Simulation summary

## w-BN (P63mc), -1.5% uniaxial strain along [0001]
non-SCC DFTB (tight binding) results
mean atomic volume: 6.3 Å^3/atom
observed: unstrained BN (F-43m): volume 5.91 Å³/atom (diffraction)

## GeSSe, sheet, +1.5% biaxial strain in its plane
LAK results
calculated energy band gap: 0.83 eV

## y-Y2Si2O7
PBEsol results
relative energy E_rel (reference: C2/m structure): 11.74 meV atom⁻¹

## rhombohedral MoS2
vdW-DF-cx results
calculated minimum direct energy gap: 1.772 eV

## YAlO3 (R-3c, No. 167), under biaxial strain of +1.5% in the (0001) plane
PW91 results
mean atomic volume: 10.6 Å^3/atom
observed: unstrained YAlO3 (P63/mmc): volume 12.34 Å³/atom (diffraction)

## MnFePtAl (F-43m, No. 216)
MACE-MPA-0 (machine-learned potential) results
longitudinal wave speed cL in a polycrystal: 5.114 km s⁻¹
isotropic aggregate VS: 2.504 km s⁻¹
θD from the mean sound velocity: 351.3 K

## LiNbO3-type ZnGeO3 (R3c, No. 161), under biaxial strain of +2% in the (0001) plane
r²SCAN+D3(BJ) results
hole conductivity effective mass (directional harmonic mean): 3.554 m_e

## ScTaO4 (Cmc21, No. 36)
CHGNet 0.3.0 (machine-learned potential) results
remark: without LO-TO splitting
highest Γ-point phonon frequency: 956 1/cm

## Cu3Al (Pmmn)
WC results
remark: doubtful: it includes the strain energy of another functional's geometry
ΔHf: -0.20 eV atom⁻¹
observed: Cu3Al (phase not stated): formation enthalpy -16.8 kcal/mol, or -0.182 eV/atom (298 K)

## CsCoCl3 (P63/mmc, No. 194), alternating spin-up and spin-down (0001) planes
r²SCAN+rVV10 results
net spin moment: 0.00 μ_B/atom

## Cr (Im-3m)
MEAM (force field) results
G_VRH: 124.3 GPa
isotropic Young's modulus in the Voigt–Reuss–Hill (VRH) scheme: 306.6 GPa
elastic stiffness c11: 344.1 GPa
elastic stiffness c12: 115.1 GPa
elastic stiffness c44: 131.3 GPa
Poisson's ratio from the Hill-averaged bulk and shear moduli: 0.233
observed: shear modulus 115 GPa (handbook value), Young's modulus 279 GPa (bcc), C11 339.8 GPa (bcc, 298 K), C12 67.8 GPa (bcc, single crystal, 298 K), C44 99 GPa (bcc, 298 K), Poisson's ratio 0.21 (polycrystal, 295 K)

## In4SbBi3 (Pmma, No. 51), strained +2.25% in shear between [100] and [001]
WC results
σ_shear: 0.304 GPa

## CuSnO2 (P4mm, No. 99)
LDA results
incompressibility: 47 GPa

## rhombohedral RbGeI3 (R3m), +3% biaxial strain in the (10-10) plane, other dimensions held
rSCAN results
mean in-plane normal stress in the tension-positive convention: 0.385 GPa

## ordered In0.5Ga0.5P0.5As0.5 (R3m, No. 160), +1.5% equibiaxial strain in (0001), other strain components zero
LDA results
frequency of the lowest Γ-point optical mode (negative values denote imaginary frequencies): 56.87 1/cm

## ScAlO3 (R32), at 2 GPa
MACE-MPA-0 (machine-learned potential) results
mean atomic volume: 10.2 Å^3/atom
observed: ScAlO3 (Pnma) at ambient pressure: volume 9.30 Å³/atom (293 K, diffraction)